First-principles data

Measurements on unstrained Cu3SbSe4 (I-42m) find a = 5.654 Å and a density of 6 g/cm³ (298 K, pycnometric). r2SCAN predicts that famatinite-type Cu3SbSe4 (-2.25% biaxial strain parallel to (110)) has a lattice constant a of 5.667 Å, a lattice constant c of 11.04 Å, a density of 5.892 g/cm³, a mean distance to the nearest neighbour of 2.406 Å, a shortest distance from Sb to its first shell of neighbours of 2.582 Å and a longest distance from Sb to its first shell of neighbours of 2.614 Å.
r2SCAN gives Al7P4Sb3 (R3m) a lattice constant a of 4.078 Å, a lattice constant c of 70.33 Å, a density of 3.336 g/cm³ and a mean distance to the nearest neighbour of 2.444 Å.
r2SCAN gives RuPt2Ni2Ga5 (P4mm) (at 4 GPa) a lattice constant a of 3.021 Å, a lattice constant c of 14.41 Å, a density of 12.09 g/cm³, a mean distance to the nearest neighbour of 2.542 Å, a shortest distance from Ru to its first shell of neighbours of 2.553 Å and a longest distance from Ru to its first shell of neighbours of 3.021 Å.
r2SCAN predicts that La2Zr2S7 (Fd-3m) has a lattice constant a of 13.00 Å, a density of 4.143 g/cm³ and a mean distance to the nearest neighbour of 2.623 Å.
r2SCAN+D3(BJ) gives Mo2ReS4Se2 (Cm) (at 4 GPa) a lattice constant a of 12.10 Å, a lattice constant b of 3.174 Å, a lattice constant c of 9.441 Å, a density of 7.026 g/cm³, a mean distance to the nearest neighbour of 2.404 Å and a shortest distance from Mo to its first shell of neighbours of 2.369 Å.
HSE06 gives CdAl4Sb4Se (R3m) (+2.4% uniaxial strain along [11-20]) a lattice constant a of 4.361 Å, a lattice constant c of 53.09 Å, a density of 4.412 g/cm³, a mean distance to the nearest neighbour of 2.622 Å, a shortest distance from Al to its first shell of neighbours of 2.413 Å and a longest distance from Al to its first shell of neighbours of 2.689 Å.
HSE06 predicts that Hf2ZrTiO8 (C2/m) (+1.5% biaxial strain parallel to (001)) has a lattice constant a of 9.637 Å, a lattice constant b of 6.409 Å, a lattice constant c of 4.689 Å, a density of 7.155 g/cm³, a mean distance to the nearest neighbour of 2.018 Å and a shortest distance from Ti to its first shell of neighbours of 1.981 Å.
Measurements on CuS (hexagonal, P63/mmc) find a density of 4.68 g/cm³ (293 K). r2SCAN predicts that cupric sulfide (CuS) (C2/m) has a lattice constant a of 6.568 Å, a lattice constant b of 3.385 Å, a lattice constant c of 6.095 Å, a density of 5.098 g/cm³, a mean distance to the nearest neighbour of 2.251 Å and a β of the conventional cell of 113.2 °.
r2SCAN gives Fe4CoSb4 (I4/m) a lattice constant a of 9.294 Å, a lattice constant c of 3.919 Å, a density of 7.548 g/cm³ and a mean distance to the nearest neighbour of 2.549 Å.
r2SCAN+D3(BJ) gives C12H8N2Te4 (P-1) (at 0.5 GPa) a lattice constant a of 3.427 Å, a lattice constant b of 9.067 Å, a lattice constant c of 10.75 Å, a density of 3.514 g/cm³, a mean distance to the nearest neighbour of 1.346 Å and a shortest distance from Te to its first shell of neighbours of 1.713 Å.
r2SCAN gives Hg2Cd2S3Te (P4mm) a lattice constant a of 3.836 Å, a lattice constant c of 13.09 Å, a density of 7.326 g/cm³ and a mean distance to the nearest neighbour of 2.634 Å.
As measured, TaB (Cmcm) has a = 3.28, b = 8.67, c = 3.15 Å (polycrystal, X-ray diffraction, on the paper's own axes). As measured, unstrained TaB (orthorhombic, Cmcm) has a density of 14.29 g/cm³ (X-ray density). r2SCAN predicts that TaB (Cmcm) (+0.5% biaxial strain in the (001) plane) has a lattice constant a of 3.298 Å, a lattice constant b of 8.736 Å, a lattice constant c of 3.148 Å, a density of 14.04 g/cm³, a mean distance to the nearest neighbour of 2.143 Å and a shortest distance from Ta to its first shell of neighbours of 2.400 Å.
HSE06 gives Cs2SnCl2At2 (I4/mmm) a lattice constant a of 5.671 Å, a lattice constant c of 19.64 Å, a density of 4.603 g/cm³, a mean distance to the nearest neighbour of 3.224 Å, a shortest distance from Cs to its first shell of neighbours of 3.781 Å and a longest distance from Cs to its first shell of neighbours of 4.079 Å.
In the lab, AgGaTe2 (I-42d) shows a = 6.32, c = 11.983 Å (chalcopyrite, 301 K, X-ray powder diffraction) and a density of 6.05 g/cm³ (chalcopyrite, X-ray). HSE06 gives chalcopyrite silver gallium ditelluride a lattice constant a of 6.374 Å, a lattice constant c of 12.15 Å, a density of 5.825 g/cm³, a mean distance to the nearest neighbour of 2.681 Å, a shortest distance from Ag to its first shell of neighbours of 2.797 Å and a longest distance from Ag to its first shell of neighbours of 2.797 Å.
r2SCAN+D3(BJ) gives cuprous hexafluoroantimonate (CuSbF6) (P3m1) a lattice constant a of 5.715 Å, a lattice constant c of 14.35 Å, a density of 3.674 g/cm³, a mean distance to the nearest neighbour of 1.919 Å and a shortest distance from Cu to another atom of 1.877 Å.
As measured, Ba5V5O14 (P-3m1) at ambient pressure has a = 5.78, c = 11.897 Å (powder, Guinier XRD). r2SCAN predicts that Ba5V5O14 (P-3m1) (at 4 GPa) has a lattice constant a of 5.699 Å, a lattice constant c of 11.93 Å, a density of 5.766 g/cm³, a mean distance to the nearest neighbour of 2.025 Å, a shortest distance from V to its first shell of neighbours of 1.702 Å and a longest distance from V to its first shell of neighbours of 2.043 Å.